Computed values

Ta$_2$O$_5$ (Pmmn, #59), ε$_{biax}$ = -2.4% in the (001) plane; SevenNet-0 (machine-learned potential); atomic volume 13.8 Å³/atom; vs measured: unstrained Ta2O5 (Pmmm): volume 12.73 Å³/atom (diffraction)
WGeSi (I4mm); LDA; atomic volume 13.9 Å³/atom
HfGeSi$_2$O$_8$ (I$\bar{4}$m2, #119); GGA-PBEsol; atomic volume 10.1 Å³/atom
NbAs (P6$_3$/mmc, #194); WC; atomic volume 17.2 Å³/atom; vs measured: NbAs (I41md): volume 17.39 Å³/atom (diffraction)
Ni3Sb (Pm-3m); PET-OMat-S (machine-learned potential); atomic volume 12.9 Å³/atom; vs measured: Ni3Sb (Pmmn): volume 13.02 Å³/atom (diffraction)
Ti$_5$SiN$_8$ (F$\bar{4}$3m, #216); PET-MAD-S 1.6 (machine-learned potential); atomic volume 10.4 Å³/atom
LaLuAl2O6 (R32), +2.4% biaxial strain in the (0001) plane; r²SCAN; atomic volume 10.8 Å³/atom
TiNbCo$_4$ (F$\bar{4}$3m, #216), ε$_{biax}$ = +1.5% in the (001) plane; r²SCAN (remark: doubtful); atomic volume 12.8 Å³/atom